[PBEsol] RbOs₂O₆ beta-pyrochlore: V/N = 14.5 Å3/atom; vs experimental value: volume 14.34 Å³/atom (2 K, diffraction)
[MACE-MPA-0 (machine-learned potential)] Cd₄SeSTe₂ (space group P2/m, monoclinic): bulk modulus = 48 GPa
[PBEsol] Ba₄P₂FCl (space group C2/m, monoclinic), ε_biax = +1% in the (010) plane, all other strains zero: average nearest-neighbor distance = 3.152 Å, shortest Ba–X distance (X in the first shell) = 3.129 Å, longest Ba bond length in the first coordination shell = 3.298 Å
[SCAN] La₂MnAlO₆ (space group C2/m, monoclinic): calculated E_gap = 0.33 eV
[r²SCAN] Ru₂FeSn (space group Fm3̄m, cubic): V/N = 14.8 Å3/atom; vs experimental value: volume 14.91 Å³/atom (diffraction)
[r²SCAN] LiV₂O₄ (space group Fd3̄m, cubic): V/N = 9.9 Å3/atom; vs experimental value: volume 10.00 Å³/atom (295 K, diffraction)
[PBEsol] FeCoB₂ (space group I4̄m2, tetragonal), ε_[100] = +2%, uniaxial: c lattice constant = 14.52 Å, theoretical density = 7.291 g/cm^3, average nearest-neighbor distance = 1.941 Å, shortest B–X distance (X in the first shell) = 1.788 Å, longest B bond length in the first coordination shell = 1.812 Å, mean strain normal to the load axis = -0.609 %
[PBEsol+D3(BJ)] Al3B5N8 (space group Cm), -2% uniaxial strain along [100]: directionally averaged hole effective mass (harmonic mean) = 0.745 m_0
[rigid-ion Morse (force field)] MgZn₃O₄ (space group Amm2, orthorhombic), ε_[010] = -1.2%, uniaxial: V/N = 11.7 Å3/atom
[PBEsol] Pt6ZnSi (space group P4/mmm) (remark: doubtful: it includes the strain energy of another functional's geometry): ΔHf = -0.41 eV per atom
[PBE] Ge₃Sn (space group P4̄m2, tetragonal), ε_[110] = -1.2%, uniaxial: density of states N(E) averaged over approximately EF ± 0.2 eV = 0.063 states/eV per atom, energy relative to the unstrained structure = 0.843 meV atom⁻¹, longitudinal stress in uniaxial tension (+) or compression (−) = -0.778 GPa
[PBE] Co₄GeSi₃ (space group Pm, monoclinic): ⟨dNN⟩ (Co site, 10-fold coordination) = 2.529 Å